Formula; Symmetry; Case; measured; Method; Remark; Result
RbAl2Ge2 (rubidium aluminum germanide); I4/mmm; (001) face; -; r2SCAN meta-GGA; -; surface energy 0.30 J/m2
Ni5Pt4 intermetallic; I4/mmm; -; -; r2SCAN meta-GGA; -; "largest atomic magnetic moment 1.01 μ_B; μ_0M 0.59 T; abs((N_↑ − N_↓)/(N_↑ + N_↓)) at E_F 75 %; energy advantage of parallel spin alignment over the best alternative arrangement 14 meV per magnetic atom"
TlAsO2; Cc; -; -; DD-r2SCANH with spin-orbit coupling; -; computed bandgap energy 3.80 eV
Sc2V2C3 (scandium vanadium carbide); C2/m; (101) face; -; r2SCAN+rVV10; -; surface energy 2.25 J/m2
ZrAl4C4 (zirconium aluminum carbide); P-3m1; -; -; r2SCAN meta-GGA; -; "shear modulus 130 GPa; Young's modulus 316 GPa"
HfTaC2; P4/mmm; neutral C vacancy, C-rich; -; r2SCAN meta-GGA; -; energy of formation 0.77 eV
Mg2Pt2Ga intermetallic; Immm; (001) face; -; BEEF-vdW, on RPBE's structures; -; "H adsorption energy (BEEF-vdW) 0.38 eV; ΔE_CO* (BEEF-vdW) -0.41 eV; BEEF-vdW adsorption energy of H relative to that of CO 0.79 eV"
Mg3MoN4 (magnesium molybdenum nitride); Pmn21; neutral N vacancy (V_N); -; r2SCAN with the RPA's correction; -; N vacancy formation energy with RPA correction 3.44 eV
CaPtAl; Pnma; -; -; r2SCAN meta-GGA; -; "shear modulus 34 GPa; Young's modulus 91 GPa"
CaNi3 intermetallic; P63/mmc; -; -; r2SCAN meta-GGA; the magnetic order is undecided; "largest atomic magnetic moment 0.48 μ_B; μ_0M 0.18 T; abs((N_↑ − N_↓)/(N_↑ + N_↓)) at E_F 18 %; energy advantage of parallel spin alignment over the best alternative arrangement 0.0 meV per magnetic atom"
CaRh3 intermetallic; C2/m; -; -; r2SCAN meta-GGA; -; formation energy from the elements -0.29 eV/atom
DyIrGe (dysprosium iridium germanide); Pnma; -; -; r2SCAN meta-GGA; -; formation energy from the elements -1.03 eV/atom
Sm3Cu6Sn5 intermetallic; Immm; (031) face; -; r2SCAN meta-GGA; -; work function 3.59 eV
Fe13Ga3; Amm2; -; -; r2SCAN meta-GGA; -; "largest atomic magnetic moment 2.79 μ_B; μ_0M 2.03 T; abs((N_↑ − N_↓)/(N_↑ + N_↓)) at E_F 43 %; energy advantage of parallel spin alignment over the best alternative arrangement 108 meV per magnetic atom"
Zn5TeSe4; I-4m2; -; -; r2SCAN meta-GGA; -; volume 23.8 Å3/atom
monoclinic lithium metavanadate; -; -; band gap 3.1 eV (powder, 295 K, diffuse reflectance); QSGW; -; computed bandgap energy 6.54 eV